Simulation summary

According to revPBE, aluminium antimonide (No. 63) (uniaxial strain ε = -1.5% along [010]) has a density of states within about 0.2 eV of the Fermi level of 0.399 states/eV per atom, an energy relative to the unstrained cell of 0.256 meV/atom and a uniaxial stress, positive in tension of -0.228 GPa.

According to mBJ, alpha-cristobalite GeO2 (P41212) has a theoretical smallest direct gap of 6.059 eV. In the lab, GeO2 (rutile, P42/mnm) shows an optical gap of 5.35 eV (direct-allowed transition).

At the GFN1-xTB (tight binding) level, SiGe (Ama2) (-0.8% uniaxial strain along [100]) shows a volume of 23 Å³ per atom.

According to DFT-PBEsol, GaMo4Se4S4 (No. 8) (uniaxial strain ε = -0.75% along [001]) (remark: doubtful) has a density of states within about 0.4 eV of the Fermi level of 0.325 states/eV per atom and a spin polarisation near the Fermi level of -16.40 %.

At the DFT-PBE level, a nanosheet of SnPbO2 (ε_biax = +2% in plane) (remark: without LO-TO splitting) shows a highest zone-center phonon frequency of 459 cm⁻¹.

At the DFT-PBE level, GeZr2SiO8 (Cmmm) (Cmm2 order with 80% unlike pairs) shows an energy relative to the Cmm2 order with 60% unlike pairs of 7.197 meV/atom.

According to DFT-PBE, vysotskite (palladium(II) sulfide) (at 12 gigapascals) has a volume of 16 Å³ per atom. When PdS (P42/m) at ambient pressure is measured, the volume is 17.07 Å³/atom (diffraction).

At the revTPSS level, HfSi3O8 (No. 12) (+0.75% [010]/[100] shear strain) shows a theoretical band gap of 3.6 eV.

According to PW91, PbTiBa2O6 (No. 123) (remark: doubtful: it includes the strain energy of another functional's geometry) has a formation energy of -2.5 eV per atom.

According to GFN1-xTB (tight binding), WMo3S8 (Pmm2) (remark: doubtful: it relaxed to a cell whose proportions differ from the given one's by over 8%) has a lowest optical phonon at the zone centre (negative if imaginary) of 21.49 cm⁻¹.

According to DFT (LDA), Zn3HgTe4 (No. 38) (uniaxial strain ε = -1% along [010]) has a hole mass (harmonic mean over directions) of 0.126 m_e, an energy relative to the unstrained cell of 0.569 meV/atom and a uniaxial stress, positive in tension of -0.633 GPa.

At the DFT-PBE level, GaIn7AsSb7 (No. 160) (uniaxial strain ε = +2.4% along [0001]) shows a volume of 35 Å³ per atom.

According to DFT-PBE, PtMnSi (F-43m) has an elastic constant C12 of 127.2 GPa, an elastic constant C44 of 38.88 GPa, a largest spin moment on one atom of 3.245 μB, a Poisson's ratio (Hill average) of 0.403, a longitudinal speed of sound in a polycrystal of 4.343 km/s and a transverse speed of sound in a polycrystal of 1.748 km/s.

At the DFT-PBEsol level, AlGaInP3 (No. 156) shows a formation energy of -0.4 eV per atom.

According to DFT-PBEsol, SnZrSrBaO6 (No. 84) has a mean electron effective mass of 0.49 electron masses.

According to WC, a nanosheet of Re2SSe3 (constrained to the W2SSe3 lattice) (remark: doubtful) has a work function of 4.5 eV.